[DFT (PBE)] Hf2ZrGeSe8 [R3m, no. 160]: density of states within about 0.4 eV of the Fermi level = 0.339 states/eV per atom
[r2SCAN meta-GGA] marcasite-type ruthenium diphosphide: bulk modulus = 201 GPa
[PET-OMat-S (machine-learned potential)] AgAuS [Fddd, no. 70], ε_biax = -2.4% in the (001) plane: energy relative to the unstrained cell = 2.328 meV/atom, mean in-plane stress, positive in tension = -0.618 GPa
[SevenNet-0 (machine-learned potential)] LiAsO3 [R-3c]: volume = 11.7 Å³ per atom [expt.: LiAsO3 (R-3): volume = 9.48 Å³/atom (diffraction)]
[HSE06 hybrid DFT] In2Ga2Se3Te [P3m1], +0.5% biaxial strain in the (0001) plane: calculated band gap = 0.58 eV
[DFT-LDA] Pb2ZrTiO6 (PZT 50/50) [P4mm, no. 99], ε_biax = +1% in the (001) plane: strain normal to the (001) plane = -1.223 %
[DFT (PBE)] Ba3ZrHf2O9 [Cmmm, no. 65] (remark: doubtful): hole mass (harmonic mean over directions) = 1.206 m_e
[GLLB-SC] Mg3Zn2O5 [C2/m, no. 12]: calculated band gap = 4.53 eV